Calculated properties

When the cesium rubidium vanadium nitride CsRbV2N4 (space group F-43m) is calculated with HSEsol, the volume is 17.1 Å³/atom.
We ran DFT-PBEsol on Nb24Te7Br (space group Cmmm) (far configuration) (remark: doubtful) and found that its interaction energy of the pair (negative for attraction) is 0.071 eV.
When the Ni-Cu-Sn compound NiCu2Sn4 (space group C2/m) is calculated with r²SCAN+rVV10, the formation energy is -0.05 eV/atom.
We ran DFT (LDA) on the (1 0 0) surface of iron fluoride FeF2 (space group C2/m) (7.7 Å thick film) (remark: not the ground state) and found that its net magnetic moment is 1.33 μB/atom.
When the La-Y-Pt compound LaYPt2 (space group Amm2) is calculated with PET-OMAD-S (machine-learned potential), the formation energy is -1.17 eV/atom.
We ran DFT-PBEsol on Ca_Tl in thallium palladium mercury chloride Tl2PdHg2Cl8 (space group C2/m) (sublattice concentration 1/4) (remark: doubtful) and found that its net spin moment of the cell is 0.333 μB and its largest spin moment on one atom is 0.387 μB.
When a neutral Ta vacancy (next to 4 S and 2 Se) in Ta3MoS6Se2 (space group Imm2) (24-atom cell, from the pure elements) is calculated with PET-OMat-S (machine-learned potential) (remark: doubtful: it includes the strain energy of another functional's geometry), the formation energy is 5.64 eV.
When neutral Sn_Pb in lead tin telluride PbSnTe2 (space group Pmma) (32-atom cell, chemical potentials of the pure elements) is calculated with rMS-RPBEl (remark: doubtful: it includes the strain energy of another functional's geometry), the formation energy is 0.28 eV.
When the (0 1 0) surface of Mg2La3Pt2AuIn (space group Amm2) (19.7 Å thick film) is calculated with DFT-r2SCAN, the calculated band gap is 0.00 eV.
When the Zr-Ta-Ir compound ZrTaIr2 (space group P4/mmm) is calculated with rMS-RPBEl, the density of states within about 0.4 eV of the Fermi level is 0.708 states/eV per atom.
When neutral Va_Si in Lu2Si2O7 (space group P21/c) (supercell of 44 atoms) is calculated with DD-r²SCANH (remark: doubtful), the calculated widest gap near the Fermi level is 5.046 eV. In the lab, undoped Lu2Si2O7 (C2/m) shows an optical gap of 7.15 eV (10 K, exciton peak in synchrotron VUV luminescence excitation).
When SrLaAuSTe2 (space group Cmcm) is calculated with DFT-r2SCAN, the lattice constant a is 4.414 Å, the lattice constant b is 14.66 Å and the lattice constant c is 10.92 Å.
We ran DD-r²SCANH on YAlO3 (space group R-3c) and found that its calculated widest gap near the Fermi level is 7.880 eV and its calculated gap between filled and empty levels is 7.880 eV.
We ran DFT-r2SCAN on Na_W (11-fold site) in W-Al compound WAl4 (space group Cm) (sublattice concentration 1/6) and found that its substitution energy is 2.66 eV.
When the (10-10) surface of zirconium aluminum arsenide Zr6AlAs2 (space group P-62m) (6.3 Å thick film) is calculated with r²SCAN+D3(BJ), the work function is 3.63 eV.
We ran DFT-r2SCAN on neutral Va_Au in Hf-Au-Ag compound HfAuAg (space group I4mm) (supercell of 27 atoms) and found that its mean outward shift of the defect site's first shell of neighbours is -0.043 Å and its largest shift of a host atom is 0.089 Å.